Simulation summary

According to PBEsol, ZrSiC2 (space group R3m) (+2.25% uniaxial strain along [0001]) (remark: doubtful) has a relative permittivity εr (electronic contribution, averaged over directions) of 15.23 and a n∞ (orientational average) of 3.903.
According to PBE, ordered CdSe₀.₅S₀.₅ (space group Pmn2₁) (remark: doubtful) has a relative permittivity εr (electronic contribution, averaged over directions) of 7.479 and a n∞ (orientational average) of 2.735. Experimentally, CdSe0.5S0.5 (alloy, P63mc) has a refractive index of 2.35 (film, transmission).